Calculated properties

Cr3V3Sb2 (R32, no. 155) / WC / density of states within about 0.2 eV of the Fermi level 0.812 states/eV per atom
Al4V5 (I4/mmm, no. 139), +1% biaxial strain parallel to (110) / MVS / theoretical band gap 0.0 eV
AlZr4N5 (R-3m, no. 166), constrained to the Zr4CrN5 lattice / GGA-PBEsol / density of states within about 0.2 eV of the Fermi level 0.224 states/eV per atom
CrMoNb2N4 (P-6m2, no. 187) / AM05 / density of states within about 0.2 eV of the Fermi level 0.453 states/eV per atom
PbZnPt3Sb (P21/m, no. 11) / GGA-PBEsol / theoretical band gap 0.0 eV
C4H8CuN2O4 (P21/c, no. 14) / MN15 / largest spin moment on one atom 0.680 μB
MgZrF6 (P4/mmm) / WC (remark: doubtful: the gap is so narrow that the bands may be crossed or inverted) / theoretical smallest direct gap 0.507 eV
Ni2KS2 (I4/mmm, no. 139) / SevenNet-l3i5 (machine-learned potential) / shear modulus (Hill average) 7.07 GPa / Young's modulus (Hill average) 18.84 GPa / elastic constant C11 42.78 GPa / elastic constant C12 20.40 GPa / elastic constant C13 9.06 GPa / elastic constant C33 21.45 GPa
Ba2IrAu (R3m), +2.4% biaxial strain in the (0001) plane, other dimensions held / r²SCAN / mean distance to the nearest neighbour 3.038 Å / shortest distance from Au to its first shell of neighbours 2.717 Å / longest distance from Au to its first shell of neighbours 2.717 Å
ordered WSe0.5Te1.5 (Pm, no. 6), +1.5% biaxial strain parallel to (001) / r²SCAN+D3(BJ) / lattice constant a 6.351 Å / lattice constant b 3.482 Å / lattice constant c 6.942 Å / density 8.974 g/cm³ / mean distance to the nearest neighbour 2.658 Å / shortest distance from W to its first shell of neighbours 2.520 Å
Ga2Hf5Ge3 (R-3m, no. 166) / r²SCAN / density of states within about 0.2 eV of the Fermi level 0.384 states/eV per atom
ErTi2Ga4 (I4/mmm) / GGA-PBEsol (remark: doubtful: the run may have ended in a false, metastable or unconverged electronic or spin state) / magnetic moment 0.4 μB per atom; vs experimental value: saturation moment per atom = 1.286 μB (magnetisation)
AuCuSc4Hf2 (Pmmm, no. 47), applied [010]–[001] shear of +4.5% / r²SCAN / density of states within about 0.2 eV of the Fermi level 0.967 states/eV per atom / energy relative to the unstrained cell 6.875 meV/atom / shear stress 2.543 GPa
B5AlN4P2 (R3, no. 146), under biaxial strain of +1% in the (0001) plane, other dimensions fixed / r²SCAN / hole mass (harmonic mean over directions) 0.830 m_e / energy relative to the unstrained cell 3.693 meV/atom / mean in-plane stress, positive in tension 6.746 GPa
Cu2CdZrTe4 (Aem2) / r²SCAN+SOC / volume 30 Å³ per atom
Al2AgAu6 (Fmmm, no. 69) / GGA-PBEsol / density of states within about 0.2 eV of the Fermi level 0.259 states/eV per atom
T′-type Ni2La3O6, -1.2% biaxial strain parallel to (001) / SevenNet-0 (machine-learned potential) / energy relative to the unstrained cell 2.537 meV/atom / mean in-plane stress, positive in tension -2.411 GPa
Ta3Ba4LiO12 (Im-3m, no. 229) / GGA-PBEsol / shear modulus (Hill average) 88.46 GPa / Young's modulus (Hill average) 218.7 GPa / elastic constant C11 254.6 GPa / elastic constant C12 79.63 GPa / elastic constant C44 89.14 GPa
ZnAgCr4Te8 (F-43m, no. 216) / r²SCAN+rVV10 / density of states within about 0.4 eV of the Fermi level 0.253 states/eV per atom / spin polarisation near the Fermi level 28.37 % / largest spin moment on one atom 3.233 μB
Ni2CoGaO6 (R3), +3% biaxial strain in the (0001) plane, other dimensions held / HSE06 / theoretical band gap 1.8 eV
SnBiAs2 (R3m) / r²SCAN+rVV10 / lowest optical phonon at the zone centre (negative if imaginary) 24.58 cm⁻¹
HfSn3Se8 (P-3m1) / LDA (remark: doubtful: the gap is so narrow that the bands may be crossed or inverted) / theoretical smallest direct gap 0.253 eV
ZnNi2Ti3 (P4/mmm, no. 123) / PET-OMat-S (machine-learned potential) / volume 14 Å³ per atom
Ni2Ir5Si2Ge2 (P3m1, no. 156) / GGA-PBEsol / volume 14 Å³ per atom